Computed values

DFT (PBEsol) run on RuNb3 (Pm-3n, No. 223), -1% uniaxial strain parallel to [111] finished: volume = 16.6 Å³ per atom
DFT (PBEsol) run on stannite CdCu2SiTe4, (100) biaxial strain, ε = -1.5% finished: volume = 26.9 Å³ per atom
MACE-MPA-0 (machine-learned potential) run on rutile-type magnesium hydride finished: volume = 10.1 Å³ per atom [experiment: volume = 10.27 Å³/atom (diffraction)]
MACE-MPA-0 (machine-learned potential) run on Ni6FeGe (P4/mmm, No. 123), -0.8% uniaxial strain parallel to [001] finished: volume = 11.3 Å³ per atom